Simulation summary

formula  symmetry  system  functional  remark  result  lab value
RhVTa2  No. 131  W replacing Ta (W_Ta), 1 of 16 replaced  r2SCAN meta-GGA  -  density of states within about 0.4 eV of the Fermi energy 0.848 states/eV per atom  -
MgSiO3 post-perovskite  No. 63  Ge replacing Mg (Ge_Mg), 1 of 6 replaced  HSE06 hybrid DFT  -  theoretical width of the largest electronic gap close to EF 4.709 eV; theoretical E_LUMO − E_HOMO 4.709 eV  undoped MgSiO3 (enstatite, Pbca): band gap = 8.8 eV (300 K, normal-incidence specular reflectance)
AlRhHf(010) surface  No. 62  8.5 Å thick film  PET-OMAD-S (machine-learned potential)  -  surface energy γ 1.9 J m-2  -
AgW4  No. 87  Mg replacing Ag (Mg_Ag), 1 of 5 replaced  SCAN  -  density of states within about 0.4 eV of the Fermi energy 0.733 states/eV per atom  -
CsHO  No. 62  -  HLE17  -  theoretical band-gap energy 5.1 eV  -
wurtzite InP  -  Li replacing In (Li_In), 1 of 18 replaced  HSE06 hybrid DFT  -  theoretical width of the largest electronic gap close to EF 1.454 eV; theoretical E_LUMO − E_HOMO 0.000 eV  InP (P63mc): band gap = 1.42 eV (nanostructure, 300 K, photoluminescence)
VSiGe  No. 153  -  AM05  -  theoretical band-gap energy 0.0 eV  -
La4Sb3Bi  No. 139  Te replacing Sb (Te_Sb) (site 2 of 2), 1 of 12 replaced  MACE-MPA-0 (machine-learned potential)  -  energy of substitution -1.1 eV  -
RaI4(100) surface  No. 2  17.4 Å thick film  HSE06 hybrid DFT  -  ionisation energy 6.3 eV  -
In4GaAs5  Cm  neutral In-on-As antisite (site 3 of 5), 30-atom cell  r2SCAN meta-GGA  -  average outward breathing displacement of the defect's nearest neighbours 0.107 Å; maximum displacement of a host atom from its unrelaxed position 0.150 Å  -
TiWZrHfTe8  No. 5  -  PBEsol+DMFT  -  largest local d moment surviving at long times in the paramagnet 0.125 Bohr magnetons; largest instantaneous d-shell moment m_inst 1.566 Bohr magnetons; quasiparticle mass enhancement 1/Z 1.027  -
Cs2Br2ClF3  P3m1  -  r2SCAN meta-GGA  -  average electron effective mass 1.25 m_0  -
Sn4Cd3ZnAs6Sb2  No. 1  -  GGA-PBEsol  -  ΔEf -0.1 eV atom⁻¹  -
Sc4Pb3O9  No. 166  -  DFT-LDA  doubtful: it includes the strain energy of another functional's geometry  ΔEf -3.0 eV atom⁻¹  -
SnCu7  No. 225  Sb replacing Sn (Sb_Sn), 1 of 4 replaced  r2SCAN meta-GGA  -  a-axis lattice constant 7.424 Å; ⟨d⟩ from the doped site to its 12 NNs 2.629 Å; volume change per atom 0.145 %  -
Ge2As2Te5  No. 164  Re replacing Ge (Re_Ge), 12.5% Re doping  r2SCAN+rVV10  doubtful: the moment doesn't fit the electron count, so bands are partly filled on this k-mesh  net magnetic moment of the simulation cell (spin only) 1.433 Bohr magnetons; maximum atom-resolved spin moment 1.036 Bohr magnetons  -
HfZrGa2  I41md  (110) surface, 8.1 Å film  HISS  -  density of states within about 0.2 eV of the Fermi energy 0.534 states/eV per atom  -
Ru5Mo2(11-20) surface  No. 166  4.0 Å thick film  r2SCAN meta-GGA  -  surface energy γ 2.8 J m-2  -
Al4In2As3Sb3  No. 1  -  HISS  -  theoretical width of the largest electronic gap close to EF 1.400 eV; theoretical E_LUMO − E_HOMO 1.400 eV  -
Ag3CuAc4O4SeS3  No. 8  -  r2SCAN meta-GGA  -  harmonic average of the effective mass of holes over crystal directions 0.661 m_0; ΔE_mix vs. I4mm Ac4Cu4O4SeS3 and I4mm Ac4Ag4O4SeS3 9.322 meV/atom  -
BiGaIr2Nb2  No. 122  -  HSE06 hybrid DFT  doubtful  average electron effective mass 0.28 m_0  -
Ag3BrI2  No. 44  -  HSE06 hybrid DFT  -  theoretical band-gap energy 2.4 eV  -
Ag6Na4RbCsP4  No. 10  -  r2SCANh  doubtful: it includes the strain energy of another functional's geometry  ΔE_mix vs. R-3m RbNa2Ag3P2 and R-3m CsNa2Ag3P2 0.684 meV/atom  -
Li4Ba2As3P  Amm2  -  DFT-LDA  -  atomic volume 20 Å^3/atom  -